Simulation summary

aluminium antimonide (AlSb) in R-3m, #166, at 2 GPa; GGA-PBEsol; volume 22 Å³ per atom [observed: AlSb (F-43m) at ambient pressure: volume 28.86 Å³/atom (diffraction)]
Sc₄GeSe₃ in P2/c, #13; GGA-PBEsol; volume 20 Å³ per atom
YCo in Cmcm, #63; GGA-PBEsol; volume 19 Å³ per atom
Hf3Pd4Si4 in Immm; r²SCAN+SOC; volume 16 Å³ per atom
Sn₇Ga₂O₆ in C2/m, #12; PET-OMat-S (machine-learned potential); volume 19 Å³ per atom
LaCoZn₃ in Pm-3m, #221, at 15 GPa; PET-OMat-S (machine-learned potential); volume 17 Å³ per atom
Cs₂HgSe₂ in C2/m, #12; r²SCAN+D4; volume 43 Å³ per atom [observed: Cs2HgSe2 (Pbam): volume 39.83 Å³/atom (100 K, diffraction)]
CaFeO2 in P4/mmm; GGA-PBEsol; volume 11 Å³ per atom [observed: volume 12.69 Å³/atom (diffraction)]
CuAu₂In₂ in P-3m1, #164; MACE-MPA-0 (machine-learned potential); volume 20 Å³ per atom
NaLi₂MoO₄ in I-42m, #121; GGA-PBEsol; volume 12 Å³ per atom
Cd₄Sb₂Se in I4/mmm, #139; HSE06; volume 30 Å³ per atom
InGaMgSe4 in R3m; SCAN+rVV10; volume 25 Å³ per atom
Ru₅Co₂ in C2/m, #12, ferromagnetic alignment; r²SCAN (remark: doubtful); volume 13 Å³ per atom
Mo₃Al₄ in I4/mmm, #139; GGA-PBEsol; volume 15 Å³ per atom
Mo3RuIrPt in Amm2; PET-OMat-S (machine-learned potential); volume 15 Å³ per atom
NbWCoCu in Pmm2, #25; r²SCAN; volume 14 Å³ per atom